First-principles data

Within PBE+D3, cubic MgTe in Fm-3m (rock-salt (B1) input geometry) is found to have a volume of 25.9 Å³ per atom. In experiments on MgTe (P63mc), the volume is 33.00 Å³/atom (diffraction).

tetragonal SrSnO3 in P4/mbm was studied in SCAN, where its conduction-band effective mass equals 0.30 m₀.

tetragonal KCuVN2 in P-4m2 ((001) biaxial strain, ε = -1%) was studied in DFT-PBEsol, where its N(E) within ~0.2 eV of E_F equals 0.427 states/eV per atom, its E_strained − E_unstrained equals 2.152 meV/atom and its ⟨σ_∥⟩ (tension positive) equals -2.311 GPa.

CoRu3Si8 in Pm-3m was studied in DFT-r2SCAN, where its N(E) within ~0.4 eV of E_F equals 0.459 states/eV per atom.

orthorhombic InBN2 in Pmma was studied in DFT (LDA) (remark: doubtful: it includes the strain energy of another functional's geometry), where its formation energy equals -0.32 eV per atom.

monoclinic SnPb5Si2 in Cm was studied in DFT-PBE, where its calculated band gap E_g equals 0.00 eV.

triclinic K4SnO4 in P-1 (under biaxial strain of -1.5% in the (001) plane, other dimensions fixed) was studied in HSE06@PBE, where its calculated band gap E_g equals 4.16 eV.

Within AM05, NiAs-type MnSb is found to have a volume of 18.7 Å³ per atom. As measured, MnSb (P63/mmc) has a volume of 21.57 Å³/atom (diffraction).

orthorhombic Cs2Co2O3 in Pnma was studied in PBE+U, where its a equals 12.43 angstrom, its unit cell dimension b equals 6.191 angstrom and its unit cell dimension c equals 8.409 angstrom.

rhombohedral CuAuO2 in R-3m (at 6 GPa) was studied in DFT-PBEsol (remark: doubtful: the run may have ended in a false, metastable or unconverged electronic or spin state), where its net magnetization equals 0.00 μB per atom.

Within PET-OMAD-S (machine-learned potential), tetragonal Ti2MoRu3 in P4/mmm (remark: without LO-TO splitting) is found to have a maximum zone-center phonon frequency (no LO-TO splitting) of 346 cm-1.

hexagonal NiIn2TiO6 in P-6m2 was studied in PET-OMat-S (machine-learned potential), where its Voigt–Reuss–Hill shear modulus equals 37.97 GPa, its E_Hill equals 105.3 GPa, its elastic tensor component C11 equals 199.8 GPa, its elastic tensor component C12 equals 158.5 GPa, its elastic tensor component C13 equals 120.5 GPa and its elastic tensor component C33 equals 202.4 GPa.

Within rSCAN, tetragonal ordered CuGa0.5Al0.5Te2 in I-4 is found to have a calculated minimum direct band gap of 1.080 eV. In experiments on CuGa0.5Al0.5Te2 (alloy, I-42d), the band gap is 1.65 eV (film, optical absorption).

Within DFT-r2SCAN, monoclinic CsBeCrF6 in P21/m is found to have a net magnetization of 0.00 μB per atom.

monoclinic Mg3CdZn2O6 in Pm was studied in HSE06@PBE, where its calculated band gap E_g equals 2.91 eV.

wurtzite GaAs in P63mc was studied in rSCAN (remark: without LO-TO splitting), where its maximum zone-center phonon frequency (no LO-TO splitting) equals 272 cm-1. When GaAs (P63mc) is measured, the highest zone-centre phonon is 267 cm⁻¹ (nanostructure, Raman scattering at room temperature).

tetragonal La2FeAlO6 in P4/mmm was studied in SevenNet-0 (machine-learned potential), where its volume equals 11.7 Å³ per atom.

Fe2GaSb in P21 was studied in DFT-PBEsol, where its calculated band gap E_g equals 0.00 eV.

Within RPBE, Ba2ZrTiO6 in P4/mmm (+3% uniaxial strain along [110]) is found to have a volume of 14.7 Å³ per atom.

Within DFT-PBEsol, cubic SrTiO3 in Pm-3m (with the lattice vectors of SrHfO3) is found to have a K_0 of 88 GPa. Experiment gives unstrained SrTiO3 (Pm-3m) a bulk modulus of 176 GPa.

Within DFT (LDA), orthorhombic CrMnSb2 in Pnnm (remark: doubtful: it includes the strain energy of another functional's geometry) is found to have a formation energy of 0.19 eV per atom.

Within DFT (LDA), hexagonal diamond Si in P63/mmc (under uniaxial strain of +2.4% in the [0001] direction, other dimensions fixed) is found to have a direction-averaged hole mass m_h (harmonic mean) of 0.262 m₀, an E_strained − E_unstrained of 7.404 meV/atom and a uniaxial stress σ (positive in tension) of 4.928 GPa. In experiments on unstrained Si (phase not stated), the hole mass is 0.16 m_e (smallest effective mass).

Within WC, orthorhombic FePtNi2 in Pmmm ((001) biaxial strain, ε = +1.6%) is found to have a N(E) within ~0.2 eV of E_F of 1.138 states/eV per atom, a ⟨v_F⟩ of 2.541 10⁵ m/s, a spin polarization near the Fermi level of -58.04 % and a maximum local spin moment of 2.814 Bohr magnetons.

Within DFT-PBEsol, tetragonal TiSiO4 in P-421m (remark: doubtful: it includes the strain energy of another functional's geometry) is found to have a formation energy of -2.84 eV per atom.